## monoclinic Ti<sub>2</sub>SiO<sub>6</sub> (C2, no. 5), -3% uniaxial strain along [001]
DFT-PBEsol results
remark: doubtful
electron effective mass m*: 1.81 m_e

## Co2S3O8 (C2/c)
PBE+U results
average volume per atom: 15.1 A^3/atom

## tetragonal Pb<sub>2</sub>HfTiO<sub>6</sub> (P4/mmm, no. 123)
DFT-PBE results
remark: without LO-TO splitting
highest-frequency Γ mode without LO–TO splitting: 771 cm-1

## tetragonal ordered Hf<sub>0.5</sub>Zr<sub>0.5</sub>C (P4/mmm, no. 123)
rev-vdW-DF2 results
lowest ω<sub>opt</sub>(Γ) (< 0 if imaginary): 180.5 cm-1

## cubic HfAg<sub>3</sub> (Pm-3m, no. 221)
DFT-PBE results
density of electronic states g(E) within roughly 0.2 eV on either side of the Fermi level: 1.166 states/eV per atom
mean magnitude of the group velocity on the Fermi surface: 3.352 10⁵ m/s
isotropic shear modulus μ (Hill approximation): 23.48 GPa
Young's modulus E in the Hill approximation: 65.49 GPa
elastic stiffness constant C<sub>11</sub>: 117.9 GPa
elastic stiffness constant C<sub>12</sub>: 96.24 GPa

## monoclinic B<sub>6</sub>N<sub>5</sub>P (Cm, no. 8), -2% biaxial strain in the (010) plane
DFT-PBEsol results
harmonic mean of the directional hole effective masses: 0.345 m_e
E<sub>strained</sub> − E<sub>unstrained</sub>: 15.18 meV/atom
mean in-plane stress (negative in compression): -18.23 GPa

## monoclinic ordered W<sub>0.25</sub>Mo<sub>0.75</sub>Te<sub>2</sub> (Pm, no. 6), +2% uniaxial strain along [010], other dimensions held
DFT-PBE results
density of electronic states g(E) within roughly 0.4 eV on either side of the Fermi level: 0.350 states/eV per atom

## orthorhombic Cu<sub>3</sub>Cd (Pmmm, no. 47)
DFT-PBE results
remark: doubtful: it includes the strain energy of another functional's geometry
ΔE<sub>f</sub>: 0.07 eV atom⁻¹

## monoclinic MgSnZn<sub>2</sub>O<sub>4</sub> (Cm, no. 8), +3% uniaxial strain along [001]
rev-vdW-DF2 results
unit-cell parameter a: 4.912 Å
unit-cell edge length b: 4.237 Å
unit-cell edge length c: 10.06 Å
volumetric mass density: 5.527 g cm⁻³
mean distance to the closest neighbouring atom: 2.040 Å
shortest Sn nearest-neighbour distance: 2.142 Å

## Cr3Si-type Nb<sub>3</sub>Sb, -1.2% biaxial strain in the (001) plane
DFT (LDA) results
lowest ω<sub>opt</sub>(Γ) (< 0 if imaginary): 114.6 cm-1

## Mn3SnN (R-3m), at 12 GPa
PET-OMat-S (machine-learned potential) results
remark: doubtful
average volume per atom: 11.0 A^3/atom

## β-manganese dioxide (P4<sub>2</sub>/mnm, no. 136), +2.4% biaxial strain in the (001) plane
DFT-r2SCAN results
max. atomic spin moment m<sub>s</sub>: 2.412 μB
E<sub>strained</sub> − E<sub>unstrained</sub>: 14.69 meV/atom
mean in-plane stress (negative in compression): 10.31 GPa
measured: unstrained MnO2 (P42/mnm): ordered moment 2.34 μB (for Mn)

## TiPtSi (Pnma), +2.4% biaxial strain in the (100) plane, other dimensions held
DFT-r2SCAN results
E<sub>strained</sub> − E<sub>unstrained</sub>: 23.75 meV/atom
mean in-plane stress (negative in compression): 10.36 GPa

## Ti2SiTe6 (C2/m), +2% biaxial strain in the (001) plane, other dimensions held
r2SCAN+rVV10 results
density of electronic states g(E) within roughly 0.2 eV on either side of the Fermi level: 0.391 states/eV per atom

## hexagonal gallium arsenide (GaAs) (P6<sub>3</sub>mc, no. 186), on the lattice of InAs
GFN1-xTB (tight binding) results
remark: without LO-TO splitting
highest-frequency Γ mode without LO–TO splitting: 167 cm-1
measured: unstrained GaAs (F-43m): highest zone-centre phonon 269 cm⁻¹ (far-infrared ellipsometry)

## rhombohedral ordered Cd<sub>0.5</sub>Hg<sub>0.5</sub>Te (R3m, no. 160)
DFT-r2SCAN results
computed electronic band gap: 0.15 eV

## trigonal ordered In<sub>0.5</sub>Al<sub>0.5</sub>Sb (P3m1, no. 156), +1% biaxial strain in the (0001) plane
DFT-HSE06 results
computed direct gap E<sub>g</sub>,dir: 0.961 eV

## TiWSi4 (Amm2)
DFT-PBEsol results
ΔE<sub>f</sub>: -0.32 eV atom⁻¹

## rhombohedral NaNdS<sub>2</sub> (R-3m, no. 166), +0.5% biaxial strain in the (0001) plane
r2SCAN0+D4 results
magnetic moment: 0.75 μB per atom

## trigonal Te (P3121)
PBEsol+D3 results
remark: without LO-TO splitting
highest-frequency Γ mode without LO–TO splitting: 123 cm-1
measured: highest zone-centre phonon 140 cm⁻¹ (trigonal, 300 K, Raman scattering)

## monoclinic molybdenum diarsenide (MoAs<sub>2</sub>) (C2/m, no. 12), +1.8% shear strain between [001] and [010]
PET-MAD-S 1.6 (machine-learned potential) results
E<sub>strained</sub> − E<sub>unstrained</sub>: 1.491 meV/atom
shear stress component: 1.495 GPa

## HfZrCN (P3m1)
PET-OMAD-S (machine-learned potential) results
ΔE<sub>f</sub>: -1.34 eV atom⁻¹

## HfTiSi2 (R-3m)
DFT-PBE results
ρ × λ parallel to the c axis: 37.66 10⁻¹⁶ Ω m²

## AuBiNb2O6 (Pmm2)
DFT-PBEsol results
average volume per atom: 13.0 A^3/atom